Simulation summary

tialite (Al2TiO5) (biaxial ε∥ = +2.4%, (001) plane) was studied in vdW-DF-C09, where its hole conductivity effective mass (directional harmonic mean) equals 0.985 m_e. Within rVV10, C4H12Pb in Pnma, orthorhombic (remark: doubtful) is found to have a hole conductivity effective mass (directional harmonic mean) of 4.270 m_e. cubic CsPbBr3 in Pm-3m was studied in DFT-PBEsol, where its hole conductivity effective mass (directional harmonic mean) equals 0.131 m_e. As measured, CsPbBr3 (Pnma) has a hole mass of 0.26 m_e (angle-resolved photoelectron spectroscopy). SrSbVO5 in P-1, triclinic (biaxial ε∥ = -2%, (100) plane) was studied in DFT-PBEsol, where its hole conductivity effective mass (directional harmonic mean) equals 1.647 m_e, its strain energy Es equals 3.635 meV per atom and its average in-plane stress (tensile positive) equals -1.731 GPa. Within rev-vdW-DF2, SnO in Cmce, orthorhombic is found to have a hole conductivity effective mass (directional harmonic mean) of 0.883 m_e. A 2D slab of Al2SeS (fixed Ga2SeS cell) was studied in DFT-PBEsol, where its hole conductivity effective mass (directional harmonic mean) equals 2.518 m_e. Sc2VPO8 in I-4m2, tetragonal (P = 6 GPa) was studied in LAK, where its hole conductivity effective mass (directional harmonic mean) equals 5.003 m_e. Within MS-PBEl, Cs2LiYI6 in Fm-3m, cubic (remark: doubtful) is found to have a hole conductivity effective mass (directional harmonic mean) of 1.100 m_e. Within DFT (LDA), Pb4CdS2Se3 in R-3m, rhombohedral is found to have a hole conductivity effective mass (directional harmonic mean) of 0.192 m_e. Within DFT (LDA), Na2ScAsSe2S2 in P2/m (on the lattice of Na2ScSbSe2S2) is found to have a hole conductivity effective mass (directional harmonic mean) of 0.362 m_e. rosiaite-type PbSb2O6 (-0.75% strain applied along the [1-100] axis) was studied in DFT (LDA), where its hole conductivity effective mass (directional harmonic mean) equals 0.714 m_e, its strain energy Es equals 0.361 meV per atom and its uniaxial stress (tension positive) equals -1.031 GPa. Within DFT-PBEsol, SrZrSO6 in P312, trigonal (remark: doubtful) is found to have a hole conductivity effective mass (directional harmonic mean) of 3.402 m_e. Within MS-B86bl, LiLuNiPb in F-43m, cubic (biaxial ε∥ = +1.5%, (001) plane) (remark: doubtful: the gap is so narrow that the bands may be inverted) is found to have a hole conductivity effective mass (directional harmonic mean) of 0.214 m_e. Within r2SCAN+rVV10, Sn3O4 in P21/c, monoclinic (+0.75% strain applied along the [001] axis) is found to have a hole conductivity effective mass (directional harmonic mean) of 2.254 m_e, a strain energy Es of 0.219 meV per atom and a uniaxial stress (tension positive) of 0.663 GPa. Within DFT-r2SCAN, YTaN2O in Ima2 is found to have a hole conductivity effective mass (directional harmonic mean) of 1.534 m_e. AgCd2GaS4 in Pmn21 was studied in TASK, where its hole conductivity effective mass (directional harmonic mean) equals 0.722 m_e. La2STeH2 in P-3m1 (+2% uniaxial strain along [1-100]) was studied in MVS, where its hole conductivity effective mass (directional harmonic mean) equals 0.762 m_e. Within DFT-r2SCAN, K2TiBr4I2 in C2/m, monoclinic (P = 6 GPa) is found to have a hole conductivity effective mass (directional harmonic mean) of 0.704 m_e. Ca5MgTe5S in Cm, monoclinic (biaxial ε∥ = +1.5%, (100) plane) was studied in AM05, where its hole conductivity effective mass (directional harmonic mean) equals 0.365 m_e. Within r2SCAN+D3(BJ), C4Cl4S3 in P-1, triclinic (P = 2 GPa) is found to have a hole conductivity effective mass (directional harmonic mean) of 3.220 m_e. Within rVV10, CH6BF4N3 in R3m, rhombohedral (P = 6 GPa) is found to have a hole conductivity effective mass (directional harmonic mean) of 2.553 m_e. Within PBEsol+D3(BJ), ZnGaF5 in Immm, orthorhombic (-3% strain applied along the [100] axis) (remark: doubtful) is found to have a hole conductivity effective mass (directional harmonic mean) of 1.775 m_e. ZrGeO4 in P4/nbm (+1% biaxial strain in the (001) plane) was studied in r2SCAN+D3(BJ) (remark: doubtful), where its hole conductivity effective mass (directional harmonic mean) equals 2.200 m_e. Within DFT-HSE06, SrPdP2O6 in R3, rhombohedral (remark: doubtful) is found to have a hole conductivity effective mass (directional harmonic mean) of 4.247 m_e.